Er1 Fe1 Zn2 (space group P-1) by r²SCAN => cell volume per atom 17.3 Å3/atom
Be1 F6 Mn1 (space group Imm2) by r2SCAN+U => cell volume per atom 12.8 Å3/atom
Al1 As3 Mn3 (space group P6_3mc) by r2SCAN+rVV10 => cell volume per atom 19.9 Å3/atom
Mo2 N5 Y1 (space group Pnma) by r²SCAN => cell volume per atom 14.1 Å3/atom
In1 P1 S2 Si1 (space group P2) by r2SCAN+rVV10 => cell volume per atom 23.6 Å3/atom
Cl1 O3 Te1 Y3 (space group P4/nmm) by r2SCAN+rVV10 => cell volume per atom 18.1 Å3/atom
rock-salt LaAs (space group Fm-3m) by r²SCAN => cell volume per atom 29.8 Å3/atom [experiment: volume 29.09 Å³/atom (diffraction)]
Ti3Mn4AlH (space group I-4m2) by r²SCAN => cell volume per atom 13.5 Å3/atom
NaHfS2 (space group R-3m) by r2SCANh => cell volume per atom 19.3 Å3/atom
Ga2N (space group P21212) by r²SCAN => cell volume per atom 14.0 Å3/atom
Mo1 O7 W1 Zr1 (space group Cm) by r2SCAN+rVV10 => cell volume per atom 13.6 Å3/atom
B6 La4 O15 (space group I-43d) by HSE06 => cell volume per atom 12.3 Å3/atom